Calculations on AlAgSr2As2Se [R3m] with hybrid DFT (HSE06) yield a volume of 26 Å3/atom.
Calculations on a (010)-oriented surface of WNaO3 [Pnma] with DFT (r2SCAN) yield a surface energy γ of 1.3 J m-2.
Calculations on SnB4O7 [Pmn21] with hybrid DFT (HSE06) yield a calculated minimum direct band gap of 5.44 eV.
Calculations on LuSrBaH7 [C2/c] with DFT (r2SCAN) yield a volume of 14 Å3/atom.
With DFT (r2SCAN), we obtain for V7O8 [I-42m] a weighted surface energy of the Wulff shape of 1.36 J m-2, a Wulff area fraction of the main facet family of 53 %, an equilibrium crystal shape (ECS) flatness of 1.03, a Wulff shape elongation of 1 and an energy of formation for a particle 5 nanometres in size of -2.253 eV/atom.
With DFT (r2SCAN), we obtain for TiSi2O6 [C2/c] a high-frequency dielectric constant ε∞ (r2SCAN) of 3.38.
Calculations on GaCuLa4As2F2 [C2/m] with DFT (r2SCAN) yield a volume of 24 Å3/atom.
Calculations on a (210)-oriented surface of PdYSb [Pnma] with r2SCAN+rVV10 yield a surface energy γ of 1.1 J m-2.
With DFT (r2SCAN), we obtain for IrGa2Cu3O6 [P63/mcm] a total magnetic moment per atom of 0.0 μ_B/atom.
With r2SCAN+rVV10, we obtain for a (01-1)-oriented surface of AlGaAs2O8 [P-1] a semilocal EA of 5.81 eV and a semilocal IP of 8.16 eV.
Calculations on the (010) surface of TaNb3N5 [Cm] with RPBE yield a RPBE ΔE_ads(*H) of 0.10 eV.
Calculations on Ca16AuTi15O48 [P1] with r2SCANh yield an energy above the convex hull of competing phases of 22 meV atom⁻¹.
Calculations on In8Zn4Se15S [R3m] with DD-r2SCANH with spin-orbit coupling yield a calculated VBM–CBM gap of 1.4 eV.
With r2SCAN+rVV10, we obtain for SbAs3Se6 [P21/m] a total magnetic moment per atom of 0.0 μ_B/atom.
With DFT (r2SCAN), we obtain for K2ZnZrSe4 [Cm] a high-frequency dielectric constant ε∞ (r2SCAN) of 6.26.
Calculations on the (11-25) surface of ScW3N6 [P63/mcm] with DFT (r2SCAN) yield a surface energy γ of 1.1 J m-2.
With DFT (r2SCAN), we obtain for a neutral nitrogen vacancy in Zr3HfK2N6 [Amm2] a change in net magnetic moment per vacancy of 0.00 μ_B.
With DFT (r2SCAN), we obtain for a (210)-oriented surface of Ru4Tc4WTi4Sc3 [Fm-3m] a surface energy γ of 2.6 J m-2.
With an estimate of Ce³⁺'s light (PBEsol ΔSCF and a learned potential's force constants, scaled to measurement), we obtain for Ca3SiO5 [P4/ncc] an estimated Ce³⁺ 5d→4f emission energy of 2.83 eV.
With DFT (r2SCAN), we obtain for W4HgS8 [Amm2] a crystal density of 5.94 g cm⁻³, an energy above the convex hull of competing phases of 27 meV atom⁻¹ and a cohesive energy of 5.12 eV/atom.
Calculations on MoRbO3 [Pm-3m] with r2SCAN+rVV10 yield a total magnetic moment per atom of 0.0 μ_B/atom.
Calculations on MgB2C2 [Pnma] with DFT (r2SCAN) yield a calculated VBM–CBM gap of 1.4 eV.
Calculations on Zn8Ni5 [I-43m] with DFT (LDA) yield a total magnetic moment per atom of 0.0 μ_B/atom.
With r2SCAN with the RPA's correction, we obtain for a neutral oxygen vacancy in cubic perovskite VSrO3 a RPA-corrected oxygen vacancy formation energy of 4.60 eV.
Calculations on MgO2 [Pnnm] with r2SCAN+rVV10 yield a B0 of 144 GPa.
Calculations on a (001)-oriented surface of ordered Pd2In0.5Al0.5 [P21/m] with RPBE yield a RPBE ΔE_ads(*H) of -0.21 eV.
Calculations on Ba3Ga4O14As2 [P321] with DFT (r2SCAN) yield a B0 of 91 GPa.
With DFT (r2SCAN), we obtain for Ba2BiV3O11 [P21/c] a volume of 16 Å3/atom. In experiments on it, the volume is 15.39 Å³/atom (diffraction).
With r2SCAN+rVV10, we obtain for Cs4Sn4Ge5 [I4mm] a modulus of rigidity of 3 GPa and an E-modulus of 9 GPa.
With DFT-PBEsol, we obtain for a (21-30)-oriented surface of Ga3BeTa2Zr3 [P63/mcm] a surface energy γ of 2.2 J m-2.
With r2SCAN+rVV10, we obtain for GaGeO6As [C2] a volume of 14 Å3/atom.
With hybrid DFT (HSE06), we obtain for a neutral oxygen vacancy in TiAs2O7 (titanium pyroarsenate) [C2] a change in net magnetic moment per vacancy of 0.00 μ_B.